Formula & Space group & System & Theory & Remark & net spin moment [μ_B/atom] & lab value \\
\hline
VReS₃Se & P3m1 & - & r2SCAN+rVV10 & - & 0.2 & - \\
GdCo2GeSi & I4mm & - & SCAN & - & 1.4 & - \\
intermetallic FeCoPt$_2$ & Fm$\bar{3}$m & - & r2SCAN & not the ground state & 1.5 & - \\
MnNiV$_2$O$_6$ (manganese nickel vanadium oxide) & P$\bar{1}$ & - & PBE+U & - & 0.3 & - \\
Ni2MnSi & Fm-3m & - & PBEsol & - & 0.9 & - \\
Li$_2$MgMn$_3$O$_8$ (lithium magnesium manganese oxide) & R$\bar{3}$m & - & r2SCAN & - & 0.6 & Li2MgMn3O8 (P4332): net moment = 0.643 μB/atom (roughly, at 1.8 K, by magnetisation measurements, on a polycrystal) \\
Cr2HF & P-4m2 & at 6 GPa & PBEsol & not the ground state & 1.0 & - \\
CeCo₂SnGe & I4mm & - & PBE & - & 0.2 & - \\
Cd$_3$CoSe$_2$S$_2$ & Amm2 & spins antiparallel between neighbouring (001) planes & PBE & - & 0.0 & - \\
VWN$_2$ (vanadium tungsten nitride) & P3m1 & - & PBEsol & - & 0.1 & - \\
cementite (Fe$_3$C) & - & -2% uniaxial strain parallel to [001] & PBE & - & 1.4 & unstrained Fe3C (cementite, Pnma): saturation moment per atom = 1.2 μB (291 K, average per Fe atom at 18 C) \\
Y2MnSe4 & Fd-3m & - & PBE & - & 0.7 & - \\
intermetallic Mo$_4$Co$_3$ & R3 & at 10 GPa & PBE & doubtful & 0.1 & - \\
intermetallic W$_2$MnFe & P4/mmm & keeping the V$_2$MnFe lattice & WC & - & 0.4 & - \\
MnWSb$_2$ (manganese tungsten antimonide) & P$\bar{3}$m1 & at 4.5 GPa & LAK & - & 0.8 & - \\
paramelaconite (Cu$_4$O$_3$) & - & ε$_{biax}$ = -4.5% in the (001) plane, all other strains zero & WC & - & 0.1 & - \\
LuFe$_2$O$_4$ (lutetium iron oxide) & C2/m & -1% equibiaxial strain in (001) & PW91 & - & 0.0 & unstrained LuFe2O4 (charge-ordered layered rhombohedral-derived, R-3m): saturation moment per atom = 0.4143 μB (magnetisation) \\
WV$_3$Se$_6$Te$_2$ & P3m1 & keeping the WMo$_3$Se$_6$Te$_2$ lattice & PBEsol & - & 0.2 & - \\
MgV$_6$Ge$_6$ (magnesium vanadium germanide) & P6/mmm & - & PBE & - & 0.0 & - \\
Tl$_2$Mn$_2$O$_3$ (thallium manganese oxide) & P4$_3$2$_1$2 & - & r2SCAN & - & 0.0 & - \\
intermetallic Fe$_2$PtNi$_9$ & P4/mmm & - & WC & - & 1.0 & - \\
Ba2LaRuO6 & R-3 & at 5 GPa & HSE06@PBE & - & 0.3 & - \\
MoVTi$_2$Se$_8$ (molybdenum vanadium titanium selenide) & P2/m & keeping the MoVSn$_2$Se$_8$ lattice & r2SCAN & - & 0.3 & - \\
Co$_3$Ge$_2$S$_2$ & R$\bar{3}$m & -1.2% uniaxial strain parallel to [0001] & PBEsol & - & 0.1 & - \\